At the r²SCAN+U level, NiWO<sub>4</sub> (nickel tungstate) [P-1, No. 2] shows an atomic volume of 12.5 Å3/atom. Measurements on NiWO4 (P2/c) find a volume of 10.65 Å³/atom (diffraction). At the r²SCAN+rVV10 level, tetragonal thallium indium ditelluride [I4/mcm, No. 140] shows a shear elastic modulus of 16 GPa and a Young's modulus E of 40 GPa. According to PBEsol, with the gap widened to HSE06's, ordered Ge<sub>0.5</sub>Si<sub>0.5</sub>C [P-4m2, No. 115] (carriers: electrons) has an optical dielectric constant ε<sub>∞</sub> with the gap opened to match HSE06 of 6.9 and an ε<sub>static</sub> (E<sub>g</sub> widened to the HSE06 value) of 10.1. At the HSE06, on the structure from PBE0 level, Lu4HfO8 [Cmc21] shows an optical dielectric constant ε<sub>∞</sub> calculated with HSE06 of 3.35. According to r2SCAN, InZnCsTe<sub>3</sub> [C2/c, No. 15] has a net spin moment of 0.00 Bohr magnetons per atom. According to r2SCAN, MoV<sub>2</sub>C<sub>3</sub> [P-6m2, No. 187] (spin-orbit: if heavy) has a ρ<sub>ph</sub>(300 K) along the best-conducting direction (r2SCAN, SOC-corrected where applicable) of 38.09 μΩ cm, a resistivity along the most resistive direction divided by that along the least resistive (r²SCAN, any spin-orbit correction included) of 1.30, a phonon contribution to the resistivity at 77 K from Ziman's formula with the r2SCAN functional and any spin-orbit coupling (SOC) correction of 3.01 μΩ cm, a phonon-limited temperature coefficient of resistivity α (300 K) of 0.437 % per K, a r2SCAN Drude scattering time τ of electrons at 300 K, including any SOC correction of 7.8 fs and a Drude plasma energy at the r2SCAN level, with any correction for the spin-orbit interaction of 3.90 eV. According to r2SCAN, PdTiSi [Pnma, No. 62] has a bulk elastic modulus of 179 GPa. At the r²SCAN+rVV10 level, Re<sub>5</sub>NbTe<sub>8</sub> [P1, No. 1] (temperature: 300) shows a r2SCAN Boltzmann-transport lattice thermal conductivity κ<sub>l</sub> along the best-conducting direction at 300 K of 6.41 W/m-K, a Tr(κ<sub>L</sub>)/3 of the isotopically pure material at 300 K (BTE, r2SCAN functional) of 6.13 W/m-K, a four-phonon scattering fraction for heat-carrying modes at 300 K from the Boltzmann transport equation with r2SCAN of 1.5 %, a thermal-conductivity-weighted median phonon mean free path at 300 K from r2SCAN BTE calculations of 130.5 nm, an aa component of the lattice thermal conductivity tensor at 300 K (BTE with r2SCAN force constants) of 5.81 W/m-K and a lattice thermal cond. κ<sub>latt</sub> ∥ b (T = 300 K, r2SCAN, Boltzmann eq.) of 6.27 W/m-K. At the r2SCAN level, V<sub>2</sub>IrO<sub>6</sub> [P2<sub>1</sub>/c, No. 14] shows a bulk elastic modulus of 215 GPa. According to HSE06, CdMg<sub>6</sub>K<sub>7</sub>H<sub>8</sub>F<sub>13</sub> [P-4m2, No. 115] (carriers: holes) has a hole mass m<sub>h</sub> along the lowest-mass direction with the HSE06 hybrid functional of 0.23 m_e, an assured HSE06 hole DOS effective mass of 0.49 m_e, a p-type Fermi surface complexity factor calculated with the HSE06 hybrid functional of 1.7 and an assured HSE06 complexity factor for holes of 1.7. According to r2SCAN, the (2 1 0) AgMg<sub>2</sub>Li surface [Fm-3m, No. 225] has an E<sub>vac</sub> − E<sub>F</sub> of 3.49 eV. According to the Boltzmann equation for a metal (on r²SCAN's electron-phonon coupling, with PBEsol's spin-orbit correction), BiSc<sub>3</sub>Sb<sub>2</sub> [P6<sub>3</sub>/mmc, No. 194] has an electron λ<sub>mfp</sub> (300 K, r2SCAN, any SOC correction applied) of 17.5 nm, an electron-phonon resistivity ρ<sub>e</sub>-ph at T = 300 K of 29.75 μΩ cm, an electrical resistivity of a square nanowire 8 nm wide at 300 K (r2SCAN, with any SOC correction) of 64.0 μΩ cm, a r2SCAN Drude scattering time τ of electrons at 300 K, including any SOC correction of 32.8 fs, a resistivity along the most resistive direction divided by that along the least resistive (r²SCAN, any spin-orbit correction included) of 2.12 and a ρ<sub>ph</sub>(300 K) along the best-conducting direction (r2SCAN, SOC-corrected where applicable) of 24.52 μΩ cm. According to r2SCAN, TcO<sub>3</sub> (technetium trioxide) [Pm-3m, No. 221] has an atomic volume of 13.0 Å3/atom. According to Boltzmann transport at a constant relaxation time (r²SCAN's bands fitted to HSE06's, with spin-orbit coupling), cubic antiperovskite Ca<sub>3</sub>GeO (temperature: 300, bands: hse06, doping: 20) has a CRTA Seebeck coefficient α at a p-type carrier density of 10²⁰ cm⁻³ and 300 K of 61 μV/K, an inertial (conductivity) effective mass at 300 K with 10²⁰ holes/cm³ of 0.21 m_e, a complexity factor (p-type, 10²⁰ carriers/cm³, 300 K) of 3.2, a peak thermoelectric power factor (PF) for holes at 300 K with a constant relaxation time of 10 fs of 3.8 μW/(cm K²), a peak thermoelectric power factor (PF) for holes along the most favourable axis at 300 K with a constant relaxation time of 10 fs of 3.8 μW/(cm K²) and a thermoelectric power factor (PF) anisotropy ratio, best/worst axis, with hole doping optimised for the best axis (T = 300 K) of 1.0. At the r²SCAN+D4 level, SbBrF<sub>2</sub> [Cmc2<sub>1</sub>, No. 36] shows a density of 4.33 g/cm³ and an energy relative to the most stable decomposition products of 30 meV atom⁻¹. According to r2SCAN, Fe<sub>2</sub>CuSe<sub>3</sub> [Pnma, No. 62] has a bulk elastic modulus of 58 GPa.